According to PBE+U, spinel MnIn₂O₄ (-0.75% isotropic strain within the (001) plane) has a magnetic moment per atom of 0.00 μ_B/atom. According to HSEsol, Pb₃SSe₂ (space group C2/m) has a calculated minimum vertical band gap of 0.723 eV. At the PET-OMAD-S (machine-learned potential) level, w-BN (-2.4% isotropic strain within the (0001) plane) shows a wavenumber of the lowest-lying optical phonon at the Brillouin zone centre (negative if imaginary) of 443.6 cm⁻¹. According to PBE+D3(BJ), an ultrathin sheet of Sb₂Te₃ (-1.5% in-plane biaxial strain) has a conduction band minimum below the vacuum level of 3.86 eV. At the r²SCAN+D3(BJ) level, Hg2TeO3 (space group Pma2) (at 0.5 GPa) shows a unit-cell parameter a of 11.23 Å, a cell length b of 5.841 Å, a c lattice constant of 3.504 Å, a mass per unit volume of 8.329 g/cc, a mean nearest-neighbour distance of 1.993 Å and a shortest bond length from O to its first coordination sphere of 1.865 Å. In the lab, Hg2TeO3 (Pma2) shows a = 10.576, b = 5.958, c = 3.749 Å (diffraction, on the paper's own axes). In the lab, Hg2TeO3 (magnolite, Pma2) at ambient pressure shows a density of 8.12 g/cm³ (X-ray). At the PBE+U level, CsRb₂V₂F₉ (space group P6₃/mmc) shows a max. atomic spin moment m_s of 1.890 μB. At the GGA-PBEsol level, CeLaSb₂Te₂ (space group P4mm) (-1.5% [100] uniaxial strain) shows an atomic volume of 28.9 Å³ per atom. At the DFT-LDA level, In2TeN (space group Ama2) shows a hole effective mass m_h* harmonically averaged over directions of 0.620 m₀. According to PET-OMat-S (machine-learned potential), ordered InP₀.₅Sb₀.₅ (space group R3̄m) (+1% isotropic strain within the (0001) plane) has an E_strained − E_unstrained of 0.654 meV atom⁻¹ and an average in-plane stress (tensile positive) of 0.299 GPa. At the r2SCAN meta-GGA level, alpha-NaOH (P21/m before relaxation) shows a ΔE relative to Cmcm of 0.00 meV atom⁻¹. At the GGA-PBE level, ordered YSc₀.₅In₀.₅N₂ (space group I4/mmm) (+2% isotropic strain within the (110) plane) shows an E_strained − E_unstrained of 11.50 meV atom⁻¹ and an average in-plane stress (tensile positive) of 6.576 GPa. According to DFT-LDA, VZn2Al (space group P4/mmm) (-1% biaxial strain in the (100) plane) has an atomic volume of 13.0 Å³ per atom. At the PET-OMat-S (machine-learned potential) level, ZrNi₆Si₆ (space group P6/mmm) (+0.75% [0001] uniaxial strain) shows an atomic volume of 12.4 Å³ per atom. At the GGA-PBE level, ScBi₂FeO₆ (space group R3) shows a heat of formation of -1.77 eV atom⁻¹. According to MACE-MPA-0 (machine-learned potential), R8 Si (space group R-3) (remark: doubtful: this method may have relaxed the cell to another structure than the given one) has an atomic volume of 18.4 Å³ per atom. Measurements on Si (Fd-3m) find a volume of 20.02 Å³/atom (298 K, diffraction). At the PBE+D3(BJ) level, S (space group P3₂21) shows an atomic volume of 23.8 Å³ per atom. When S (Fddd) is measured, the volume is 26.15 Å³/atom (293 K, diffraction). At the r2SCAN meta-GGA level, CrBr₂ (space group P4₂/mnm) shows a max. atomic spin moment m_s of 3.549 μB. According to PET-MAD-S 1.6 (machine-learned potential), In₂NP (space group Pmc2₁) has a G_Hill of 39.62 GPa, a VRH-averaged elastic modulus E of 103.9 GPa, a ν_VRH of 0.311, an empirical Vickers hardness estimate of 5.982 GPa, a polycrystalline longitudinal sound velocity of 5.046 km/s and a transverse sound velocity v_t of the polycrystalline aggregate of 2.643 km/s. At the GGA-PBEsol level, alpha-quartz SiO₂ shows an atomic volume of 12.9 Å³ per atom. In experiments on it, the volume is 12.55 Å³/atom (diffraction). According to PBE0, GeHf₅N₈ (space group Pm) has a calculated minimum vertical band gap of 3.126 eV. At the r²SCAN+D4 level, CuAu-ordered In₀.₅Ga₀.₅Sb shows an atomic volume of 31.6 Å³ per atom. At the MACE-MPA-0 (machine-learned potential) level, MgCuO₂ (space group P2₁/m) shows a heat of formation of -1.70 eV atom⁻¹. At the GGA-PBEsol level, InAl₅P₆ (space group Cm) (remark: doubtful: it includes the strain energy of another functional's geometry) shows a heat of formation of -0.50 eV atom⁻¹. According to DFT-LDA, GaAlNP (space group Cm) (-3% isotropic strain within the (010) plane) has a calculated band gap of 0.46 eV. According to GGA-PBE, L12 LuAl₃ (space group Pm3̄m) has a mass per unit volume of 5.716 g/cc, a mean nearest-neighbour distance of 2.973 Å, a unit-cell parameter a of 4.205 Å and an average of the 12 shortest interatomic distances from the Al site of 2.973 Å. Experimentally, it has a = 4.187 Å (powder). According to SevenNet-0 (machine-learned potential), hexagonal Na₃Bi (space group P6₃/mmc) has an atomic volume of 31.9 Å³ per atom. At the GGA-PBE level, DyAlO₃ (space group R3̄c) shows a max. atomic spin moment m_s of 4.825 μB. Experiment gives DyAlO3 (Pnma) an ordered moment of 8.2 μB (for Dy, 1.5 K). According to MACE-MPA-0 (machine-learned potential), V₃Te₄ (space group P6₃/m) (remark: doubtful: it relaxed to a cell whose proportions differ from the given one's by over 8%) has a wavenumber of the lowest-lying optical phonon at the Brillouin zone centre (negative if imaginary) of 47.81 cm⁻¹. According to HSE03, an ultrathin sheet of ordered In₀.₅Ga₀.₅S₀.₅Se₀.₅ (uniaxial strain ε_xx = +1%, x ∥ shortest lattice vector) has a calculated band gap of 1.97 eV. At the LAK level, Pb2SnS3 (space group P-3m1) (at 2 GPa) shows a calculated minimum vertical band gap of 0.551 eV. At the r2SCAN meta-GGA level, TiIrPd2Si4 (space group Pm) (remark: doubtful: it includes the strain energy of another functional's geometry) shows a heat of formation of -0.44 eV atom⁻¹. According to PBE+D3(BJ), LiCa₂In (space group Fm3̄m) has a DOS near E_F (about ±0.2 eV) of 0.556 states/eV per atom, an average band velocity magnitude at E_F of 3.529 10⁵ m/s, a G_Hill of 21.58 GPa, a VRH-averaged elastic modulus E of 52.39 GPa, a second-order elastic constant C11 of 45.88 GPa and a second-order elastic constant C12 of 22.79 GPa.